PbO (lead monoxide) (space group Pnma), P = 3 GPa / DFT-LDA / lowest optical phonon at the zone centre (negative if imaginary) 20.20 cm⁻¹
Cu1 Hf1 Li3 Zn1 (space group R3m) / N12 / energy of formation 0.1 eV/atom
Cd2 S1 Se4 Zn3 (space group R3m) / r²SCAN+rVV10 / energy of formation -0.8 eV/atom
CaO (calcia) (space group P6₃/mmc), biaxial ε∥ = -0.75%, (0001) plane / DFT-LDA / volume 13 Å³/atom; vs observed: unstrained CaO (Fm-3m): volume = 13.92 Å³/atom (298 K, diffraction)
Bi1 Cu1 Sn1 (space group F-43m) / GGA-PBEsol (remark: without LO-TO splitting) / top optical phonon 113 cm-1
Ga2 In1 Zr1 (space group I-4m2) / WC / energy of formation -0.5 eV/atom
In6AlSb7 (space group I-4m2) / DFT-LDA (remark: doubtful: it includes the strain energy of another functional's geometry) / energy of formation -0.1 eV/atom
In1 La3 S6 (space group R3) / SevenNet-0 (machine-learned potential) / elastic constant C44 16.14 GPa / Poisson's ratio (Hill average) 0.382 / longitudinal speed of sound in a polycrystal 4.266 km/s / transverse speed of sound in a polycrystal 1.863 km/s / elastic Debye temperature 206.7 K